{"compound": "V2O3", "space_group": "Ibca", "measured": "V2O3 (C2/c): band gap 0.6 eV (at an unstated temperature)", "method": "r2SCAN+U", "calculated smallest direct band-gap energy Eg,dir [eV]": 1.00}
{"compound": "AlBN₂", "space_group": "I4̄2d", "method": "HSE06 hybrid DFT", "calculated smallest direct band-gap energy Eg,dir [eV]": 4.17}
{"compound": "barium fluorosilicate (BaSiF₆)", "space_group": "F4̄3m", "method": "HSE06 hybrid DFT", "calculated smallest direct band-gap energy Eg,dir [eV]": 10.09}
{"compound": "ZrCa₂O₄", "space_group": "P2₁/c", "method": "HSE06 hybrid DFT", "calculated smallest direct band-gap energy Eg,dir [eV]": 5.71}